First-principles data

| Compound | Symmetry | Case | Theory | Remark | Result | experiment |
|---|---|---|---|---|---|---|
| ZrNb3Mo2N6 | P3m1 | +2.4% biaxial strain in the (0001) plane | DFT (PBEsol) | - | electronic density of states near the Fermi level (within about 0.4 eV) 0.429 states/eV per atom | - |
| Mg3Cd3Mn2O8 | Pmm2 | - | DFT (PBE) | not the ground state | electronic density of states near the Fermi level (within about 0.4 eV) 0.082 states/eV per atom; spin polarisation near the Fermi level 56.20 %; max. atomic spin moment m_s 4.431 μ_B | - |
| C15 CaRh2 | - | - | DFT (PBEsol) | - | electronic density of states near the Fermi level (within about 0.2 eV) 1.056 states/eV per atom | - |
| Ag2Hf2O5 | P4/mmm | - | MACE-MPA-0 (machine-learned potential) | - | C11 -229.6 GPa; C12 541.5 GPa; C13 71.99 GPa; C33 125.9 GPa; C44 -24.22 GPa | - |
| La2NiZnS6 | R-3 | +1% biaxial strain parallel to (0001) | DFT (PBE) | - | V/N 20.2 Å^3/atom | - |
| ZnSiO3 | R32 | +4.5% axial strain along [11-20] at fixed cross-section | DFT (PBE) | - | calculated minimum direct band gap 3.218 eV | - |
| PdHfO3 | R-3 | +3% uniaxial strain along [0001] | DFT (PBE) | - | ⟨ε_⊥⟩ -0.828 % | - |
| LaTiBiO6 | P312 | - | DFT (PBE) | - | wavenumber of the lowest-lying optical phonon at the Brillouin zone centre (negative if imaginary) 66.10 cm⁻¹; ε_∞ (isotropic average) 5.604; isotropically averaged refractive index n(λ → ∞) 2.367 | - |
| demicheleite-(Br) (BiSBr) | Pnma | +3.6% uniaxial strain along [010] | r2SCAN+D3(BJ) | - | lattice constant a 8.211 Å; cell length b 4.206 Å; unit-cell edge length c 9.617 Å; density 6.419 g/cm3; mean NN distance 2.741 Å; shortest S–X distance (X in the first shell) 2.594 Å | BiSBr (Pnma): a = 8.155, b = 4.064, c = 9.86 Å (powder X-ray diffraction, on the paper's own axes); unstrained BiSBr (Pnma): density 6.83 g/cm³ (298 K, X-ray) |
| BaCu2SnSe4 | Ama2 | -1.6% biaxial strain parallel to (100) | DFT (PBE) | doubtful | relative change in the (100) interplanar spacing 1.206 % | - |
| NiAuSn8 | C222 | -2.25% uniaxial strain parallel to [010] | MACE-MPA-0 (machine-learned potential) | - | V/N 24.5 Å^3/atom | - |
| GaAlSe3 | Cm | - | DFT (PBEsol) | - | density 5.026 g/cm3; mean NN distance 2.442 Å; lattice constant a 16.08 Å; cell length b 3.810 Å; unit-cell edge length c 7.390 Å; lattice angle β of the conventional cell 103.2 deg | - |